First-principles data

Compound & Space group & System & Method & Result & experiment \\
\hline
Hg1 Mo2 Sb1 Ti4 & Pmmm & - & r2SCAN & crystallographic density Dx 8.61 g/cm^3; cohesive energy per atom 4.27 eV per atom; total DOS at the Fermi energy 1.04 per eV per atom & - \\
SrAgSeF & P4/nmm & - & HSE06 & heat of formation -2.2 eV per atom & - \\
Cr1 Fe1 O5 P1 & C2/c & - & r2SCAN+U & maximum local moment m_max 3.50 μB; magnetization 0.00 T; energy of the lowest non-ferromagnetic order relative to the ferromagnetic state -15 meV per magnetic atom & - \\
InTiCl3 & Pnma & - & r2SCAN+rVV10 & magnetic moment 0.0 μB per atom & - \\
Fe1 Se4 V2 & Cmmm & - & r2SCAN & atomic volume 20 A^3/atom & - \\
Tl2PtCl6 & Fm-3m & - & HSE06 & calculated Eg (direct) 2.59 eV & - \\
LiV2O4 spinel & - & - & r2SCAN+U & atomic volume 10 A^3/atom & volume 10.00 Å³/atom (295 K, diffraction) \\
Ba2YCu3O7 & Pmmm & - & r2SCAN & heat of formation -2.1 eV per atom & formation enthalpy -2660 kJ/mol (solution calorimetry) \\
Br4 S3 Se5 & Cm & - & r2SCAN+D4 & calculated energy band gap 1.5 eV & - \\
Ba2 Pt3 Si5 & Ibam & - & PBE & crystallographic density Dx 8.42 g/cm^3; E_hull (compound itself excluded from the hull) 23 meV/atom; cohesive energy per atom 5.04 eV per atom; total DOS at the Fermi energy 0.33 per eV per atom & - \\
TlSrF3 & P4/nmm & - & r2SCAN & magnetic moment 0.0 μB per atom & - \\
NaVN2 & P4/nmm & - & r2SCAN & atomic volume 13 A^3/atom & - \\
K1 N1 O1 & C2/m & - & r2SCANh & calculated Eg (direct) 4.79 eV; crystallographic density Dx 2.42 g/cm^3; E_hull (compound itself excluded from the hull) 8 meV/atom & - \\
As1 Rb1 & P2_1/c & start: r²SCAN & GW (G0W0@r2SCAN) & calculated energy band gap 1.7 eV & - \\
Be1 Ni2 Zr1 & Pnma & - & r2SCAN & magnetic moment 0.0 μB per atom & - \\
LiMg3S2Br3 & P3m1 & - & r2SCAN+rVV10 & atomic volume 22 A^3/atom & - \\